Computed values

HSE06 run on KScHfTiO6 in #216 finished: theoretical minimum direct energy gap = 2.403 eV, harmonic mean of the directional hole effective masses = 1.014 m0
HSE06 run on RbLiMoO4 in P31c, -0.5% biaxial strain in the (0001) plane finished: theoretical minimum direct energy gap = 6.280 eV, E(ε) − E(0) = 0.262 meV per atom, average of the two in-plane principal stresses (tension taken as positive) = -0.233 GPa
LDA run on ZrHfSnSe6 in #156 (remark: doubtful: the gap is so narrow that the bands may be crossed or inverted) finished: theoretical minimum direct energy gap = 0.787 eV
GW (G0W0@HSE06) run on RhTeCl in C2/m finished: theoretical minimum direct energy gap = 1.853 eV [expt.: band gap 0.7 eV (295 K, transmission EELS excitation onset)]